Simulation summary

With DFT (PBEsol), we obtain for Pt2Fe5Pd (I4/mmm) an energy of formation of -0.07 eV/atom.
With MGGAC, we obtain for RuAl (I41/amd) a calculated band gap of 0.00 eV. When RuAl (Pm-3m) is measured, the band gap is 0 eV (metallic, no gap).
With DFT (LDA), we obtain for AuCuRb<sub>2</sub>C<sub>4</sub> (Pmmm) (P = 0.5 GPa) (remark: doubtful: it relaxed to a cell whose proportions differ from the given one's by over 8%) a calculated smallest direct gap of 1.419 eV.
With hybrid DFT (HSE06), we obtain for RbKO<sub>2</sub> (Imm2) an energy of formation of -1.03 eV/atom.
With DFT (r2SCAN), we obtain for WCa<sub>2</sub>O<sub>5</sub> (C2) (remark: doubtful: two programs disagree under PBEsol) a mean electron mass of 3.07 m_e.
Calculations on In<sub>2</sub>ScN<sub>3</sub> (P3m1) ((0001)-plane biaxial strain: +1%) with hybrid DFT (HSE06) yield a calculated smallest direct gap of 1.609 eV.
With DFT (PBEsol), we obtain for YPdLi4 (F-43m) an energy of formation of -0.07 eV/atom.
Calculations on AlSc<sub>2</sub>Rb<sub>3</sub>Sb<sub>3</sub>H<sub>3</sub> (R3) with hybrid DFT (HSE06) yield a calculated band gap of 2.26 eV.